Computed values

digallium pentatelluride (Ga2Te5) in Cc, No. 9
functional: HSE06
theoretical E_gap: 1.24 eV
experiment: Ga2Te5 (I4/m): smallest direct gap = 1.36 eV (film, optical absorption corrected for scattering)

Sr3EuN2I2 in P3m1, No. 156
functional: r2SCAN+rVV10 shifted to the HSE06 gap
n⊥c (λ = 589 nm): 2.25
index of refraction for c-polarized light (589 nm): 2.49